Simulation summary

- VNbC₂ in P6̄m2, #187, (112̄0) surface plane, 7.3-Å-thick slab: r2SCAN average DOS within approximately ±0.2 eV of the Fermi level 0.391 states/eV per atom
- ordered Ge₀.₁₂₅Si₀.₈₇₅ in Pmm2, #25, Sn substitutional on Ge, 1 of 4 replaced: PET-OMAD-S (machine-learned potential) substitution energy E_sub 0.5 eV
- alpha-quartz GeO₂: PBEsol+D3 calculated bandgap energy 3.4 eV; vs observed: band gap = 6.6 eV (hexagonal, quartz type)
- ordered Ge₀.₅Si₂.₅N₄ in I4̄, #82, neutral missing Si atom (site 1 of 2), 28-atom supercell: r2SCAN calculated largest E_g near the Fermi energy 2.519 eV, calculated HOMO-LUMO energy gap ΔE_HL 0.547 eV
- ordered Hf₀.₅Ti₀.₅N in Pmmn, #59, (010) surface plane, 8.7-Å-thick slab: r2SCAN average DOS within approximately ±0.2 eV of the Fermi level 0.410 states/eV per atom
- α-Ga, neutral vacancy, 32-atom supercell: PBE mean radial displacement of the defect's first coordination shell (positive outward) -0.245 Å, greatest distance moved by any host atom 0.831 Å
- Sr₂TiRuO₆ in P4/mmm, #123, neutral missing O atom (next to 2 Ru), 30-atom simulation cell, with respect to the elemental phases: BLYP (remark: doubtful: it includes the strain energy of another functional's geometry) E_f 3.9 eV
- ordered InSe₀.₇₅S₀.₂₅ in Pm, #6: PBE+D3(BJ) frequency of the lowest Γ-point optical mode (negative values denote imaginary frequencies) 38.94 1/cm
- ordered In₀.₅Ga₀.₂₅Al₀.₂₅N in Pm, #6, neutral missing Ga atom, 32-atom supercell: PBE mean radial displacement of the defect's first coordination shell (positive outward) 0.351 Å, greatest distance moved by any host atom 0.419 Å
- diamond cubic Si in Fd3̄m, #227, (001) surface plane, slab thickness 20.4 Å, H-passivated: PBEsol surface formation energy with respect to the bulk and H₂ molecules 0.498 J/m2
- akimotoite (MgSiO₃): r2SCAN+rVV10 heat of formation -3.1 eV per atom; vs observed: formation enthalpy = -1509 kJ/mol, or -3.128 eV/atom (akimotoite, 298 K)
- La₂ScInO₆ in P2₁/c, #14, (010) surface plane, 11.5-Å-thick slab: PBE mean NN distance 2.161 Å, geometric slab thickness excluding atomic radii 10.36 Å, min. internuclear distance 2.002 Å
- ordered Ba₀.₅Sr₀.₅ZrO₃ in Fm3̄m, #225: PBEsol (remark: doubtful) hole effective mass m_h* harmonically averaged over directions 1.218 mₑ
- MnCo₂Ni in Pmm2, #25: MEAM (force field) frequency of the lowest Γ-point optical mode (negative values denote imaginary frequencies) 133.9 1/cm
- ordered Mg₂Si₀.₅Ge₀.₅ in P4/mmm, #123, (101) surface plane, 14.5-Å-thick slab: r2SCAN surface energy σ 0.7 J/m2
- A15 Ti₃Sb, neutral Ti antisite on the Sb site, Ti-rich environment, 32 atoms per supercell: PET-OMat-S (machine-learned potential) E_f 0.1 eV
- 2H-WTe2 in P63/mmc, sheet, 3 layers: HSE06@PBE ionisation energy 4.7 eV
- B₆P₅As in Cm, #8, Si substitutional on P (site 4 of 5), 1 of 15 replaced: r2SCAN (remark: doubtful) substitution energy E_sub 1.8 eV
- ZrAl₃ in C2/m, #12, Hf substitutional on Zr, 1 of 8 replaced: AM05 average DOS within approximately ±0.4 eV of the Fermi level 0.267 states/eV per atom
- Hf3Si3N8 in R3, C substituting for N (next to 2 Si), 1 in 16: PBE total magnetic moment per cell 1 μ_B, largest local magnetic moment (spin contribution) 0.316 μ_B
- In₃Al₃P₃Sb₂As in Pmm2, #25: PET-OMat-S (machine-learned potential) Voigt–Reuss–Hill shear modulus 28.66 GPa, polycrystalline Young's modulus (Hill) 73.17 GPa, max. Γ phonon freq. (computed cell) 390.7 1/cm, ΔH_mix relative to InAlPAs (Pmm2) and InAlPSb (Pmm2) 9.776 meV per atom, Poisson's ratio (Hill) 0.277, H_V (empirical estimate) 4.327 GPa
- BiTeCl in P6₃mc, #186, ultrathin sheet, 2-layer-thick film: HSEsol calculated bandgap energy 1.6 eV; vs observed: bulk BiTeCl (polar hexagonal layered, P63mc): band gap = 0.7 eV (optical spectroscopy)
- LiSbTe2 in P-421m, (100) surface, 3.7 Å film: PBEsol surface energy σ 0.4 J/m2
- IrPtGeSi in P2₁/m, #11, (010) surface plane, 3.6-Å-thick slab: PBEsol average DOS within approximately ±0.2 eV of the Fermi level 0.446 states/eV per atom
- zinc-blende InSb in F-43m, (110) surface, 6.9 Å film: MS2 (remark: doubtful: it includes the strain energy of another functional's geometry) surface energy σ 0.5 J/m2
- MoSeTe in P6₃mc, #186, ultrathin sheet, 3-layer-thick film: PBEsol calculated minimum direct energy gap 0.379 eV
- ordered BiSbTe₂.₅Se₀.₅ in P1, #1, neutral missing Bi atom (next to 2 Se and 4 Te), 30-atom simulation cell, with respect to the elemental phases: PBEsol (remark: doubtful: it includes the strain energy of another functional's geometry) E_f 2.6 eV
- α-cristobalite SiO₂, (100) surface plane, 7.6-Å-thick slab: GLLB-SC calculated bandgap energy 9.9 eV; vs observed: bulk SiO2 (quartz, P3121): band gap = 9.3 eV (single crystal, 298 K, indirect)
- MgTe in P6₄22, #181, (101̄0) surface plane, 14.2-Å-thick slab: r2SCAN electron affinity 3.9 eV
- SnS in Pnma, #62, (110) surface plane, 3.8-Å-thick slab: LDA (remark: doubtful: it includes the strain energy of another functional's geometry) surface energy σ 0.4 J/m2
- AlBSb2 in R3m: r2SCAN volume 24 Å^3/atom
- TiAuAg₂ in P4/mmm, #123: PBE average DOS within approximately ±0.2 eV of the Fermi level 0.666 states/eV per atom, spin polarization P close to the Fermi level 23.31 %, largest local magnetic moment (spin contribution) 0.911 μ_B